Simulation summary

r2SCAN meta-GGA gives lanthanum bismuthide (space group P4/mmm, no. 123) (at 6 GPa) an average volume per atom of 30 Å³ per atom.
r2SCAN meta-GGA gives SnIr (space group P2$_1$/c, no. 14) an average volume per atom of 18 Å³ per atom. In experiments on SnIr (P63/mmc), the volume is 19.05 Å³/atom (diffraction).
HSE12s predicts that In3Se4 (space group R-3m) has a D(E) averaged from about 0.2 eV below to about 0.2 eV above E$_F$ of 0.150 states/eV per atom.
DFT (PBEsol) predicts that ZrSiC2 (space group P3m1) (+1.5% biaxial strain in the (0001) plane, other dimensions held) has a hole conductivity effective mass (directional harmonic mean) of 0.325 m₀, a ΔE vs. the undeformed cell of 6.284 meV/atom and an average in-plane stress (σ$_{xx}$ + σ$_{yy}$)/2 (tensile > 0) of 5.298 GPa.
PET-OMat-S (machine-learned potential) gives NiAu$_7$ (space group I4/mmm, no. 139) a lowest Γ-point phonon frequency excluding acoustic modes (imaginary reported as negative) of 52.83 cm^-1.
PET-OMAD-S (machine-learned potential) gives TiCuTlS$_3$ (space group P2$_1$/m, no. 11) a Voigt–Reuss–Hill shear modulus of 24.22 GPa, a Hill-averaged Young's modulus of 61.63 GPa, a Poisson's ratio (Hill) of 0.272, an aggregate compressional wave velocity V$_P$ of 3.663 km s⁻¹, a polycrystalline shear wave velocity of 2.049 km s⁻¹ and an elastic Debye temperature θ$_D$ of 251.2 K.
PET-OMat-S+D3(BJ) (machine-learned potential) predicts that C$_5$H$_4$N$_2$O$_2$ (space group P2$_1$/m, no. 11) (at 3 GPa) (remark: without LO-TO splitting) has an ω$_{max}$(Γ) of 3246 cm^-1.
DFT-LDA predicts that Ni$_3$Sr$_2$O$_5$ (space group Cmmm, no. 65) (remark: doubtful: it includes the strain energy of another functional's geometry) has an enthalpy of formation of -1.9 eV per atom.
r2SCAN+D4 predicts that SeTe (space group C2/m, no. 12) has a D(E) averaged from about 0.2 eV below to about 0.2 eV above E$_F$ of 0.308 states/eV per atom.
DFT (PBEsol) gives lithium oxide (space group Pnma, no. 62) (-3% biaxial strain in the (100) plane) an electron effective mass of 0.85 m₀.
r2SCAN meta-GGA gives Zr3Co8In (space group P3m1) (spins ferromagnetic) a D(E) averaged from about 0.4 eV below to about 0.4 eV above E$_F$ of 0.977 states/eV per atom, a spin polarisation near the Fermi level of -43.70 % and a maximum local spin moment of 1.734 μB.
r2SCAN meta-GGA predicts that MnCo2Cu4Pt (space group Fmm2) has a net magnetic moment μ of 1.0 μB per atom.